We ran AM05 on perovskite potassium zinc trifluoride (Pm-3m) and found that its isotropic shear modulus is 35.2 GPa, its isotropic Young's modulus is 91.3 GPa, its isotropic Poisson's ratio is 0.297, its elastic constant C11 is 126 GPa, its elastic constant C12 is 49.2 GPa and its elastic constant C13 is 49.2 GPa. In the lab, it shows a shear modulus of 39.2 GPa (Voigt average of measured elastic constants), a Poisson's ratio of 0.289 (perovskite, 295 K, Hill average of measured single-crystal constants, ultrasonic pulse), a C11 of 134.5 GPa and a C12 of 52.7 GPa. We ran DFT (PBEsol) on orthorhombic CaZrO3 (Pnma) and found that its isotropic shear modulus is 90.3 GPa, its isotropic Young's modulus is 228 GPa, its isotropic Poisson's ratio is 0.263, its elastic constant C11 is 305 GPa, its elastic constant C12 is 89.3 GPa and its elastic constant C13 is 117 GPa. In experiments on CaZrO3 (Pnma), the Young's modulus is 180 GPa (ceramic). We ran BLYP on sphalerite-type cadmium(II) selenide and found that its isotropic shear modulus is 15.2 GPa, its isotropic Young's modulus is 40.2 GPa, its isotropic Poisson's ratio is 0.325, its elastic constant C11 is 50.5 GPa, its elastic constant C12 is 32.1 GPa and its elastic constant C13 is 32.1 GPa. Experiment gives CdSe (F-43m) a Young's modulus of 53 GPa (film, on GaSb (211)B substrate, nanoindentation). Experiment gives CdSe (P63mc) a shear modulus of 15 GPa (polycrystal, 298 K) and a Poisson's ratio of 0.37. We ran BLYP on pyrite-type ruthenia and found that its isotropic shear modulus is 142 GPa, its isotropic Young's modulus is 358 GPa, its isotropic Poisson's ratio is 0.265, its elastic constant C11 is 429 GPa, its elastic constant C12 is 168 GPa and its elastic constant C13 is 168 GPa. When skutterudite CoAs3 (Im-3) is calculated with PBE0, the isotropic shear modulus is 103 GPa, the isotropic Young's modulus is 242 GPa, the isotropic Poisson's ratio is 0.180, the elastic constant C11 is 281 GPa, the elastic constant C12 is 48.4 GPa and the elastic constant C13 is 48.4 GPa. We ran r2SCAN+U+rVV10 on CdI2-type cobaltous bromide and found that its isotropic shear modulus is 13.6 GPa, its isotropic Young's modulus is 34.6 GPa, its isotropic Poisson's ratio is 0.275, its elastic constant C11 is 74.3 GPa, its elastic constant C12 is 25.7 GPa and its elastic constant C13 is 9.4 GPa. When B1 common salt is calculated with HSEsol, the isotropic shear modulus is 16.1 GPa, the isotropic Young's modulus is 40.3 GPa, the isotropic Poisson's ratio is 0.249, the elastic constant C11 is 56.8 GPa, the elastic constant C12 is 11.8 GPa and the elastic constant C13 is 11.8 GPa. In experiments on it, the shear modulus is 14.6 GPa, the Young's modulus is 40 GPa (polycrystal, hot forged), the Poisson's ratio is 0.25 (298 K), the C11 is 57.33 GPa (4.2 K) and the C12 is 13 GPa (B1 rocksalt, 300 K, earlier experiment). We ran r2SCAN+rVV10 on ceria (CeO2) (Fm-3m) and found that its isotropic shear modulus is 81.1 GPa, its isotropic Young's modulus is 214 GPa, its isotropic Poisson's ratio is 0.319, its elastic constant C11 is 370 GPa, its elastic constant C12 is 110 GPa and its elastic constant C13 is 110 GPa. In experiments on it, the shear modulus is 82.7 GPa (cubic fluorite, ceramic, ultrasonic shear sound speed and XRD density), the Young's modulus is 200 GPa (ceramic, 297 K), the Poisson's ratio is 0.3 (fluorite), the C11 is 403 GPa (fluorite, single crystal, 298 K) and the C12 is 105 GPa (Brillouin scattering). When cubic yttrium sesquioxide is calculated with revPBE, the isotropic shear modulus is 61.2 GPa, the isotropic Young's modulus is 159 GPa, the isotropic Poisson's ratio is 0.297, the elastic constant C11 is 201 GPa, the elastic constant C12 is 95.4 GPa and the elastic constant C13 is 95.4 GPa. Measurements on it find a shear modulus of 65 GPa, a Young's modulus of 181.1 GPa (polycrystal, 293 K), a Poisson's ratio of 0.292 (cubic, polycrystal, 298 K, resonance), a C11 of 223.6 GPa (single crystal, 295 K, Brillouin spectroscopy) and a C12 of 112.4 GPa (single crystal, 295 K, Brillouin spectroscopy). When rutile TiO2 (P42/mnm) is calculated with revTPSS, the isotropic shear modulus is 108 GPa, the isotropic Young's modulus is 279 GPa, the isotropic Poisson's ratio is 0.289, the elastic constant C11 is 267 GPa, the elastic constant C12 is 191 GPa and the elastic constant C13 is 157 GPa. In experiments on it, the shear modulus is 111.5 GPa (polycrystal, 298 K, density 4250 kg/m3, read from graph), the Young's modulus is 285.1 GPa (Hill average of measured elastic constants), the Poisson's ratio is 0.28 (296 K, purity 99.6%, sample density 4.01 g/cm3), the C11 is 271.4 GPa (rutile, single crystal, 298 K, adiabatic), the C12 is 176 GPa (rutile, single crystal, 293 K) and the C13 is 149 GPa (rutile, single crystal, 293 K). We ran HSE06+D3 on europium iridium germanide (EuIrGe3) (I4mm) and found that its isotropic shear modulus is 51.3 GPa, its isotropic Young's modulus is 134 GPa, its isotropic Poisson's ratio is 0.302, its elastic constant C11 is 183 GPa, its elastic constant C12 is 60.2 GPa and its elastic constant C13 is 84.4 GPa. We ran r2SCAN+D3 on Al (Fm-3m) and found that its isotropic shear modulus is 47.6 GPa, its isotropic Young's modulus is 123 GPa, its isotropic Poisson's ratio is 0.291, its elastic constant C11 is 153 GPa, its elastic constant C12 is 70.5 GPa and its elastic constant C13 is 70.5 GPa. Measurements on it find a shear modulus of 26 GPa (fcc), a Young's modulus of 69 GPa (bulk), a Poisson's ratio of 0.34, a C11 of 106.75 GPa (single crystal, 298 K) and a C12 of 62 GPa (fcc).